First-principles data

As measured, Cs2SO4 (Pnma) has a volume of 20.13 Å³/atom (diffraction).
Q: What does HSEsol give for Cs2SO4 [Pnma]?
A: The volume is 19.7 Å3/atom.

In experiments on CaAl2Si2O7(OH)2·H2O (Cmcm), the volume is 8.89 Å³/atom (296 K, diffraction).
Task: estimate the vdW-DF3-opt2 result for CaAl2Si2O7(OH)2·H2O [Cmcm].
Answer: volume 8.9 Å3/atom